First-principles data

Formula, Space group, System, measured, Functional, Remark, Result
MnFe₃Ni₂Ge₂, "Fmmm, #69", -, -, GGA-PBEsol, -, bulk modulus 204 GPa
Sc3SiC, Pm-3m, -, -, r²SCAN+rVV10, -, average DOS within approximately ±0.4 eV of the Fermi level 0.420 states/eV per atom
Cs3NaSe, Pm-3m, -, -, mBJ, -, me* 0.36 mₑ
2H-BaNiO3, P63/mmc, -0.75% biaxial strain in the (10-10) plane, -, HSE12s, -, calculated electronic band gap 3.51 eV
BiSbO₃, "Pna2₁, #33", +3% [100] uniaxial strain, -, r²SCAN, -, cell volume per atom 18.0 Å^3/atom
Na7TaO6, R3, -, -, MACE-MPA-0 (machine-learned potential), -, cell volume per atom 13.6 Å^3/atom
RbKAgTiOF₅, "Imm2, #44", -, -, HSE, -, cell volume per atom 16.6 Å^3/atom
Ti2TaW2N5, P3m1, -, -, HSE, -, average DOS within approximately ±0.2 eV of the Fermi level 0.308 states/eV per atom
Tl₂CdPbBr₆, "R3, #146", -, -, BLYP, -, calculated lowest direct bandgap 2.228 eV
HfTiB₄, "P6/mmm, #191", -, -, GGA-PBEsol, without LO-TO splitting, highest-frequency Γ mode without LO–TO splitting 867 1/cm
KNi₂Se₂, "I4/mmm, #139", P = 12 GPa, "KNi2Se2 (I4/mmm) at ambient pressure: a = 3.904, c = 13.443 Å (diffraction)", GGA-PBEsol, -, unit cell dimension a 3.752 Å; unit-cell parameter c 11.54 Å; calculated density 6.428 g/cm³; nearest-neighbor distance averaged over all atoms 2.449 Å; shortest Ni–X distance (X in the first shell) 2.291 Å; longest Ni–neighbour distance in the first coordination sphere 2.291 Å
Mg₂Cd₂HgTe₅, "R3m, #160", -, -, HSE, -, cell volume per atom 34.7 Å^3/atom